Calculated properties

| Crystal | Symmetry | experimental value | Functional | Remark | Volume per atom [Å³/atom] |
|---|---|---|---|---|---|
| Ca4Zn3Cd | Fmmm | - | PET-MAD-S 1.6 (machine-learned potential) | doubtful | 25 |
| CuIrRu8Ni6 | C2/m | - | HSE | - | 12 |
| Y6NiBr10 | P-1 | - | GGA-PBEsol | - | 30 |
| Ti8Co3Ni | C2/m | - | MACE-MPA-0 (machine-learned potential) | - | 14 |
| SnSi4 | Imm2 | - | PET-MAD-S 1.6 (machine-learned potential) | - | 23 |
| Cd2HgSSe2 | Cmc2_1 | - | r2SCAN+D3(BJ)-ATM | - | 28 |
| TaTi3Ru2Rh2Co4Al4 | Fmm2 | - | PET-OMat-S (machine-learned potential) | - | 14 |
| SrYMg4Pt2 | Pm | - | GGA-PBEsol | - | 22 |
| PtNiCu6 | C2/m | - | EAM (force field) | - | 12 |
| AgAl3 | P4/nmm | - | GGA-PBEsol | - | 16 |
| Al3Ga5P4As4 | P-1 | - | GGA-PBEsol | - | 18 |
| NbTa7Mo | Imm2 | - | GGA-PBEsol | - | 17 |
| Ti4CoIr3As4 | P-43m | - | r²SCAN | - | 16 |
| HgZn4STe4 | Cm | - | GGA-PBEsol | - | 27 |
| KLiTe | P4/nmm | volume = 30.12 Å³/atom (diffraction) | GGA-PBEsol | - | 29 |
| Cd2Zn3S4Se | Imm2 | - | GGA-PBEsol | - | 22 |